Computed values

r2SCAN+U gives AgMnF6 (space group P-1) a formation enthalpy of -2.1 eV/atom. r2SCAN+rVV10 predicts that SeO (space group C2, No. 5) has a formation enthalpy of -0.5 eV/atom. r2SCAN+rVV10 predicts that ordered AlAs0.8P0.2 (space group I-4m2, No. 119) has a formation enthalpy of -0.6 eV/atom. DFT-r2SCAN predicts that Mn3Ni (space group P63/mmc, No. 194) has a formation enthalpy of -0.1 eV/atom. r2SCAN+rVV10 predicts that LaGeP2 (space group P-1, No. 2) has a formation enthalpy of -0.9 eV/atom. DFT-r2SCAN predicts that CoSn2Si2 (space group P-3m1) has a formation enthalpy of 0.0 eV/atom. DFT-r2SCAN gives Ga7B3 (space group P21/m) a formation enthalpy of 0.1 eV/atom. DFT-r2SCAN gives MoRh2Cu (space group P4/mmm, No. 123) a formation enthalpy of 0.0 eV/atom. r2SCAN+rVV10 gives Y4O5 (space group P2, No. 3) a formation enthalpy of -3.6 eV/atom. DFT-PBEsol predicts that Ni3Pd2 (space group R-3m, No. 166) has a formation enthalpy of 0.1 eV/atom. DFT-r2SCAN gives CaFeCuAs2 (space group I-4m2) a formation enthalpy of -0.6 eV/atom. r2SCAN+U+rVV10 gives MgCr(CO3)2 (space group P21/c, No. 14) a formation enthalpy of -2.0 eV/atom. DFT-r2SCAN gives V5Mn2Zn3 (space group C2/m, No. 12) a formation enthalpy of 0.0 eV/atom. When FeO (Fm-3m) is measured, the formation enthalpy is -1.41 eV/atom (powder, tabulated thermochemical value). DFT-r2SCAN predicts that FeO (space group P21/c, No. 14) has a formation enthalpy of -1.2 eV/atom. r2SCAN+rVV10 predicts that Pb2TiO6 (space group Pbcn, No. 60) has a formation enthalpy of -1.8 eV/atom. Measurements on Sc3Si5 (AlB2 type, P6/mmm) find a formation enthalpy of -569 kJ/mol (298 K). DFT-r2SCAN gives Sc3Si5 (space group Cmcm, No. 63) (without spin polarization) a formation enthalpy of -0.6 eV/atom. Experimentally, Li3AlF6 (Pna21) has a formation enthalpy of -3383.6 kJ/mol (298 K). r2SCAN0 predicts that alpha-Li3AlF6 has a formation enthalpy of -3.6 eV/atom. DFT-r2SCAN gives ScMn3Si (space group Fm-3m) a formation enthalpy of -0.3 eV/atom. DFT-r2SCAN predicts that Sn7Ge3 (space group C2) has a formation enthalpy of 0.0 eV/atom. DFT-r2SCAN gives SrRu2Te5 (space group C2/c, No. 15) a formation enthalpy of -0.7 eV/atom. r2SCAN+rVV10 predicts that Mg4SnO5 (space group I4/m, No. 87) has a formation enthalpy of -2.6 eV/atom. DFT-r2SCAN predicts that Co4NiB (space group Cmcm, No. 63) has a formation enthalpy of -0.1 eV/atom. DFT-r2SCAN predicts that NbPdZn2 (space group P4/mmm, No. 123) has a formation enthalpy of -0.4 eV/atom. r2SCAN+rVV10 gives AgZn2InS4 (space group P3m1) a formation enthalpy of -0.7 eV/atom.